formula & symmetry & system & functional & remark & result & lab value \\
\hline
Al5Ga3N8 & P3m1 & P3m1-ordered, unlike-pair fraction 38% & SevenNet-0 (machine-learned potential) & - & energy per atom referenced to the P3m1-ordered phase with 25% unlike pairs -1.264 meV/atom & - \\
wurtzite GaN & P63mc & - & DFT-PBE & without LO-TO splitting & top zone-centre optical mode 654 cm-1 & highest zone-centre phonon = 692 cm⁻¹ (300 K, inelastic x-ray scattering) \\
HfZrWN3 & P3m1 & - & r2SCAN+rVV10 & - & near-Fermi-level density of states (DOS, window half-width ≈ 0.2 eV) 0.434 states/eV per atom & - \\
Hf3N5Ti2 & R-3m & - & MACE-MPA-0 (machine-learned potential) & - & average volume per atom 11 Å^3/atom & - \\
RuSiZr & P-62m & at 12 GPa & DFT-PBE & - & theoretical E_g 0.0 eV & RuSiZr (Fe2P type, P-62m) at ambient pressure: band gap = 0 eV (a metal, no gap) \\
AlGa2N4Y & Pm & - & DFT-PBE & - & density ρ 4.989 g/cm3; mean distance to the closest neighbouring atom 1.959 Å; cell length a 5.255 Å; b-axis lattice constant 3.337 Å; lattice constant c 5.910 Å; angle between the a and c axes of the conventional cell 90.88 ° & - \\
Ga3AlP2As2 & Cm & - & DFT-PBE & - & average volume per atom 22 Å^3/atom & - \\
MnCu3N & P4/mmm & - & DFT-r2SCAN & not the ground state & magnetization M 0.7 μB/atom & - \\